Simulation summary

At the DFT (LDA) level, antifluorite magnesium germanide [Fm-3m] (in the Mg2Si lattice) (remark: doubtful: the gap is so narrow that the bands may be crossed or inverted) shows a calculated bandgap of 0.07 eV. Experiment gives unstrained Mg2Ge (Fm-3m) a band gap of 0.57 eV (optical indirect gap).
At the LC-ωPBE level, Cu2MoO4 [Fd-3m] shows a calculated minimum vertical band gap of 7.515 eV.
At the bond-order (force field) level, SC16 gallium arsenide ([110] axis strained uniaxially by -1%) shows a strain-induced change in total energy of -51.11 meV per atom and a stress along the uniaxial loading direction (positive for tension) of -1.024 GPa.
According to hybrid DFT (HSE06), GeSi6C3 [R3m] (at 4.5 GPa) has a calculated bandgap of 0.00 eV.
According to WC, Zr3TiS8 [Cmmm] (remark: doubtful: it includes the strain energy of another functional's geometry) has a formation enthalpy of -1.42 eV atom⁻¹.
According to HSE06+D3, PICl6 [P-42_1m] has a calculated bandgap of 3.38 eV.
According to SevenNet-0 (machine-learned potential), ordered Cd0.125Zn0.875S0.625Se0.375 [P3m1] (remark: without LO-TO splitting) has a highest optical phonon frequency at Γ of 286 cm^-1.
At the hybrid DFT (HSE06) level, Ba2CoCuN [P4/mmm] (on the lattice of Ba2CoAuN) (remark: doubtful) shows a max. atomic spin moment m_s of 0.048 μB.
According to DFT (r2SCAN), ordered NaSe0.5S0.5 [P6_3mc] (+0.8% (10-10) biaxial strain) has a mean atomic volume of 23.6 Å³ per atom.
According to DFT (PBEsol), the zinc gallium tin oxide ZnGa2SnO6 [R3] has a mean atomic volume of 10.5 Å³ per atom.
According to DFT (r2SCAN), Sn8S4SeTe3 [C2/m] (+1% uniaxial strain along [001]) has a unit-cell edge length a of 14.06 Å, a b of 4.273 Å, a unit cell dimension c of 15.01 Å, a D_calc of 5.766 g/cc, a ⟨d_NN⟩ of 2.924 Å and a minimum first-shell distance around S of 2.856 Å.
At the hybrid DFT (HSE06) level, Ac2OH4 [R-3m] shows a mean atomic volume of 13.8 Å³ per atom.
At the DFT (LDA) level, Ga2CS [I-42d] shows a calculated bandgap of 1.66 eV.
According to r2SCAN+D3(BJ), C4H16Cl4FeN2 [P2_1/c] (P = 2 GPa) (remark: without LO-TO splitting) has a highest optical phonon frequency at Γ of 3345 cm^-1.
According to BEEF-vdW, ordered In2SSe0.5Te1.5 [Imm2] has a calculated bandgap of 0.00 eV.
According to PET-OMat-S (machine-learned potential), the nickel copper selenide Ni4CuSe8 [F-43m] (remark: without LO-TO splitting) has a highest optical phonon frequency at Γ of 266 cm^-1.
According to hybrid DFT (HSE06), Li2MgBr4 [Cmmm] (+0.8% uniaxial strain along [010]) has a calculated minimum vertical band gap of 5.838 eV, a strain-induced change in total energy of 0.119 meV per atom and a stress along the uniaxial loading direction (positive for tension) of 0.204 GPa.
At the DFT (PBEsol) level, B4P3As [I-42m] ([001] axis strained uniaxially by -3%) shows a lowest ω_opt(Γ) (< 0 if imaginary) of 250.6 cm^-1.
According to rVV10, C10H8As3O6Ta [C2] has a lowest ω_opt(Γ) (< 0 if imaginary) of -114.2 cm^-1.
At the DFT (r2SCAN) level, La4NiPt3Sn2 intermetallic [Cm] (+1% (010) biaxial strain) shows a longest Sn bond length in the first coordination shell of 2.971 Å and an out-of-plane strain normal to (010) of -1.266 %.
According to DFT (r2SCAN), MgZr2Pt9 [P4/mmm] (+1% biaxial strain in the (110) plane) has a mean atomic volume of 16.1 Å³ per atom.
At the DFT (r2SCAN) level, the hafnium vanadium antimonide Hf6VSb2 [P-62m] (P = 3 GPa) shows a (V − V_0)/V_0 of -2.332 %.
At the HSE06+D3(BJ) level, Ti2AsPSe8 [C2/m] (-3.6% biaxial strain parallel to (001), zero out-of-plane strain) shows a calculated bandgap of 0.00 eV.
At the r2SCAN+rVV10 level, Sc4Sb2Se9 [Cm] (remark: doubtful: it includes the strain energy of another functional's geometry) shows a formation enthalpy of -1.37 eV atom⁻¹.